Formula & Space group & System & Theory & Result & experiment \\
\hline
Co$_{2}$Pt$_{8}$ZnCd & I4/mmm & at 10 GPa & r2SCAN & lattice parameter a 3.860 Å; unit-cell parameter c 22.78 Å; crystal density 18.17 g/cm3; mean NN distance 2.660 Å; d$_{min}$(Zn–first shell) 2.729 Å; maximum first-shell bond length around zinc 2.732 Å & - \\
MnNi$_{7}$ & Fm$\bar{3}$m & - & r2SCAN & lattice parameter a 7.025 Å; crystal density 8.924 g/cm3; mean NN distance 2.484 Å; d$_{min}$(Mn–first shell) 2.484 Å; maximum first-shell bond length around manganese 2.484 Å & - \\
Mg$_{2}$NiCu & Fm$\bar{3}$m & - & r2SCAN & lattice parameter a 6.133 Å; crystal density 4.919 g/cm3; mean NN distance 2.656 Å & - \\
ScCoFeGe$_{2}$ & I$\bar{4}$m2 & (001) plane strained biaxially by -2.25% & r2SCAN & lattice parameter a 3.799 Å; unit-cell parameter c 9.905 Å; crystal density 7.086 g/cm3; mean NN distance 2.406 Å; d$_{min}$(Co–first shell) 2.269 Å; maximum first-shell bond length around cobalt 2.269 Å & - \\
Mg2GeO4 & Cmc21 & at 5 GPa & r2SCAN & lattice parameter a 2.833 Å; cell parameter along the b axis 9.485 Å; unit-cell parameter c 9.496 Å; crystal density 4.822 g/cm3; mean NN distance 1.911 Å; average Ge-site bond length (6 nearest neighbors) 1.907 Å & Mg2GeO4 (olivine, Pnma) at ambient pressure: density 4.029 g/cm³ (single crystal, 298 K) \\
Cu2Sb-type MnAlGe & P4/nmm & at 5 GPa & r2SCAN & lattice parameter a 3.802 Å; unit-cell parameter c 5.917 Å; crystal density 6.001 g/cm3; mean NN distance 2.489 Å; d$_{min}$(Al–first shell) 2.468 Å; maximum first-shell bond length around aluminum 2.691 Å & MnAlGe (P4/nmm) at ambient pressure: a = 3.914 Å; MnAlGe (tetragonal, P4/nmm) at ambient pressure: density 5.65 g/cm³ \\
NbVF$_{6}$ & I4/mmm & (001) plane strained biaxially by +4.5% & PBEsol & lattice parameter a 5.896 Å; unit-cell parameter c 7.872 Å; crystal density 3.129 g/cm3; mean NN distance 2.014 Å; d$_{min}$(F–first shell) 1.962 Å; maximum first-shell bond length around fluorine 2.107 Å & - \\
CoPS & Pmn2$_{1}$ & +1% axial strain in the [100] direction & HSE06 & lattice parameter a 3.401 Å; cell parameter along the b axis 4.403 Å; unit-cell parameter c 5.373 Å; crystal density 5.034 g/cm3; mean NN distance 2.177 Å; d$_{min}$(P–first shell) 2.154 Å & unstrained CoPS (pyrite-type derivative): density 5.08 g/cm³ (298 K, tetragonal, X-ray density) \\
Mg2SnGeN4 & Pmn21 & -1% uniaxial strain along [100] & r2SCAN & lattice parameter a 6.467 Å; cell parameter along the b axis 5.873 Å; unit-cell parameter c 5.339 Å; crystal density 4.847 g/cm3; mean NN distance 1.936 Å; d$_{min}$(Ge–first shell) 1.859 Å & - \\
GaAl$_{2}$BP$_{4}$ & Pmm2 & at 4.5 GPa & r2SCAN & lattice parameter a 3.614 Å; cell parameter along the b axis 7.305 Å; unit-cell parameter c 5.241 Å; crystal density 3.101 g/cm3; mean NN distance 2.154 Å; d$_{min}$(P–first shell) 1.984 Å & - \\
In7N3As3Sb & Imm2 & - & r2SCAN & lattice parameter a 4.020 Å; cell parameter along the b axis 4.051 Å; unit-cell parameter c 39.38 Å; crystal density 6.175 g/cm3; mean NN distance 2.412 Å; d$_{min}$(N–first shell) 2.215 Å & - \\
zinc-blende AlP & - & (111) plane strained biaxially by +3% & r2SCAN & lattice parameter a 5.563 Å; crystal density 2.239 g/cm3; mean NN distance 2.375 Å; d$_{min}$(Al–first shell) 2.375 Å; maximum first-shell bond length around aluminum 2.420 Å; strain perpendicular to the (111) plane -1.443 % & unstrained AlP (cubic, F-43m): a = 5.451 Å, density 2.4 g/cm³ (300 K) \\
ZnIn$_{2}$Te$_{2}$Se$_{2}$ & C2 & - & HSE06 & lattice parameter a 8.393 Å; cell parameter along the b axis 12.00 Å; unit-cell parameter c 6.032 Å; crystal density 5.382 g/cm3; mean NN distance 2.589 Å; lattice parameter β (conventional cell) 134.0 degrees & - \\
ZrCo$_{2}$P$_{2}$ & P$\bar{3}$m1 & - & r2SCAN & lattice parameter a 3.644 Å; unit-cell parameter c 6.049 Å; crystal density 6.471 g/cm3; mean NN distance 2.274 Å; d$_{min}$(Co–first shell) 2.172 Å; maximum first-shell bond length around cobalt 2.189 Å & - \\
TlPbTeCl & R3m & - & r2SCAN & lattice parameter a 4.521 Å; unit-cell parameter c 23.49 Å; crystal density 6.883 g/cm3; mean NN distance 3.192 Å & - \\
RbRuO$_{3}$ & R$\bar{3}$m & - & r2SCAN & lattice parameter a 5.391 Å; unit-cell parameter c 18.15 Å; crystal density 5.114 g/cm3; mean NN distance 2.139 Å; average distance between Ru and its 6 nearest neighbours 1.946 Å & - \\